Simulation summary

Q: What does r²SCAN give for CaNi4Mn3O12 (Im-3)?
A: The largest site-resolved magnetic moment is 3.25 μB, the magnetic polarization J is 0.93 T, the magnitude of the spin polarisation of the Fermi-level density of states is 100 % and the energy of the lowest non-ferromagnetic order relative to the ferromagnetic state is 4 meV per magnetic atom.

Q: What does r²SCAN+U give for Fe2O2Cl (C2/m)?
A: The average volume per atom is 14.4 Å³ per atom.

Task: estimate the r²SCAN result for LaHf2TaO8 (lanthanum hafnium tantalum oxide) (P2).
Answer: theoretical density 8.55 g/cm3 and cohesive energy per atom 7.54 eV/atom

Experimentally, ReO2 (orthorhombic, Pbcn) has a density of 11.4 g/cm³.
Q: What does r²SCAN give for ReO2 (P42/mnm)?
A: The theoretical density is 11.18 g/cm3, the formation energy with respect to competing phases is 145 meV per atom, the cohesive energy per atom is 5.91 eV/atom and the DOS at E_F is 0.39 per eV per atom.

Task: estimate the r²SCAN result for CsNbF3 (cesium niobium fluoride) (Pm-3m).
Answer: bulk modulus B 69 GPa

Task: estimate the r²SCAN result for PbReO3 (lead rhenium oxide) (R-3c).
Answer: net magnetic moment μ 0.00 μ_B/atom

Task: estimate the r²SCAN+rVV10 result for In2TeS (Pm).
Answer: rigidity modulus 11 GPa and Young's modulus of elasticity 28 GPa

Q: What does r²SCAN+rVV10 give for the Ba-Sr-Bi compound BaSrBi (I4/mmm)?
A: The theoretical density is 5.71 g/cm3, the formation energy with respect to competing phases is -14 meV per atom, the cohesive energy per atom is 3.25 eV/atom and the DOS at E_F is 0.21 per eV per atom.

Q: What does PBE give for KBe2F5 (potassium beryllium fluoride) (P321)?
A: The theoretical density is 2.17 g/cm3, the formation energy with respect to competing phases is 0 meV per atom and the cohesive energy per atom is 4.95 eV/atom.

Task: estimate the rev-vdW-DF2 result for WOsSi (F-43m).
Answer: net magnetic moment μ 0.00 μ_B/atom

Task: estimate the r²SCAN result for Zr2Ni2Sn (P4/mbm) (no spin).
Answer: E_form -0.59 eV/atom

Q: What does r²SCAN+rVV10 give for Mo(OH)3 (P1)?
A: The average volume per atom is 7.9 Å³ per atom.

Task: estimate the PBE result for TlBeF3 (Pm-3m).
Answer: theoretical density 7.53 g/cm3, formation energy with respect to competing phases 496 meV per atom and cohesive energy per atom 4.04 eV/atom

Task: estimate the r²SCAN result for Rb3HgClF4 (P4/mmm).
Answer: net magnetic moment μ 0.00 μ_B/atom

Task: estimate the r²SCAN+rVV10 result for cubic K2SnBr6 (Fm-3m).
Answer: average volume per atom 32.1 Å³ per atom

Task: estimate the r²SCAN+U result for Ca4NiO5 (calcium nickel oxide) (Immm).
Answer: theoretical density 3.86 g/cm3 and formation energy with respect to competing phases 70 meV per atom

Task: estimate the r²SCAN+rVV10 result for LiCu3ZrSe4 (lithium copper zirconium selenide) (P-43m).
Answer: average volume per atom 21.4 Å³ per atom

Task: estimate the HSE06 result for Tl2SiXeF6 (I4/mmm).
Answer: theoretical VBM–CBM gap 5.59 eV

Task: estimate the the Hubbard-I limit (on PBEsol, with multiplets scaled to measurement) result for the Sm-Tl-Pb compound SmTlPb2 (Cmcm).
Answer: unoccupied 4f state energy measured from the Fermi energy 0.68 eV and lanthanide valence in the Hubbard-I approximation 3

Task: estimate the r²SCAN result for CaCo2P2 (calcium cobalt phosphide) (I4/mmm) (no spin).
Answer: average volume per atom 13.8 Å³ per atom

Q: What does r²SCAN give for Li3AuC4 (C2/m)?
A: The theoretical smallest direct gap is 3.11 eV.

Q: What does r²SCAN give for LiTa2S4 (lithium tantalum sulfide) (P-6m2)?
A: The theoretical density is 6.67 g/cm3, the formation energy with respect to competing phases is 26 meV per atom, the cohesive energy per atom is 5.53 eV/atom and the DOS at E_F is 0.33 per eV per atom.

Task: estimate the HSE06 result for eitelite Na2Mg(CO3)2.
Answer: theoretical VBM–CBM gap 6.60 eV

Task: estimate the r²SCAN+rVV10 result for Y2TcO4 (yttrium technetium oxide) (Cmce).
Answer: largest site-resolved magnetic moment 1.52 μB, magnetic polarization J 0.00 T and energy of the lowest non-ferromagnetic order relative to the ferromagnetic state -298 meV per magnetic atom